15R-ZnS (R3m) | WC | mean atomic volume 19.2 Å³ per atom; vs experiment: volume 19.85 Å³/atom (15-layer polytype, diffraction)
Cd2STe (No. 160) | DFT-PBEsol | lowest Γ-point phonon frequency excluding acoustic modes (imaginary reported as negative) 33.85 1/cm
F8InLi2Ni (No. 65), at 3 GPa | PET-OMat-S (machine-learned potential) | mean atomic volume 11.1 Å³ per atom
Fe3Re5 (No. 65) | DFT-r2SCAN | electronic DOS in a window of about ±0.2 eV centered on the Fermi energy 0.900 states/eV per atom | GH 167.1 GPa | E_Hill 433.8 GPa | VRH Poisson's ratio 0.298 | polycrystalline P-wave velocity 5.757 km/s | transverse sound velocity vt of the polycrystalline aggregate 3.090 km/s
NbO8TaTi2 (No. 30), at 12 GPa | DFT-PBEsol | electronic DOS in a window of about ±0.4 eV centered on the Fermi energy 0.572 states/eV per atom | spin polarisation in the vicinity of the Fermi level 22.38 % | max. atomic spin moment ms 0.323 μ_B
CaSr4Te5 (No. 166) | DFT-HSE06 | computed band-gap energy 2.43 eV
C4CrTa2Zr (No. 160) | MACE-MPA-0 (machine-learned potential) (remark: without LO-TO splitting) | highest Γ-point phonon frequency 677 1/cm
Cr2HfN2V (No. 38) | DFT-PBEsol | mean atomic volume 11.0 Å³ per atom